Crystal & Space group & Method & Result & experimental value \\
\hline
Ni3MnO4 & C2/m & r2SCAN+U & magnetic moment 0.00 μB/atom & - \\
scheelite-type BaMoO4 & - & r²SCAN & ω_max(Γ) without LO-TO splitting 907 1/cm; Raman shift of the strongest line from 120 to 400 cm⁻¹ 321 1/cm; absolute Raman efficiency of the dominant line in the 120–400 cm⁻¹ window 148.1 10⁻⁹ per cm and steradian; total Raman dS/dΩ (non-LO modes, 120–400 cm⁻¹) 364.1 10⁻⁹ per cm and steradian; integrated intensity of the strongest Raman peak between 120 and 400 cm⁻¹ relative to the whole spectrum 19 % & highest zone-centre phonon = 892 cm⁻¹ (spontaneous Raman) \\
NaGa2 & Imma & linear response in PBEsol & λ_e-ph 0.82 & - \\
Ra2SnO4 & I4/mmm & r²SCAN & theoretical density 8.63 g/cc; energy relative to the most stable decomposition products -39 meV/atom; cohesive energy per atom 5.00 eV per atom & - \\
Ti3RhN & P4/mmm & r²SCAN & mean atomic volume 13.2 Å^3/atom & - \\
Ru3RhGe4 & R3 & r²SCAN & transport spin polarisation P_t (negative for minority spin) 99 %; lowest Drude plasma frequency in any crystal direction 1.68 eV; max. eigenvalue of the ω_p tensor 1.81 eV; resistivity–mean free path product 39.0 10⁻¹⁶ Ω m²; ρλ along the best axis 37.2 10⁻¹⁶ Ω m²; resistivity–mean free path product along the least favorable axis 43.3 10⁻¹⁶ Ω m² & - \\
As2SO6 & P21212 & HSE06 & theoretical E_g 5.81 eV & - \\
KSi2BO6 & I41/a & r2SCAN+rVV10 & mean atomic volume 12.4 Å^3/atom & KSi2BO6 (P212121): volume = 12.23 Å³/atom (diffraction) \\
SnHPO3 & Cc & HSE06 & theoretical E_g 4.41 eV & - \\
RbMoO3F & Cm & LDA & magnetic moment 0.00 μB/atom & - \\
MgIr4Al3 & Im-3m & PBEsol & electrical resistivity at 300 K 1.7 μΩ·cm & - \\
Rh2ZrGa & I4/mmm & r²SCAN & formation energy per atom -0.95 eV per atom & - \\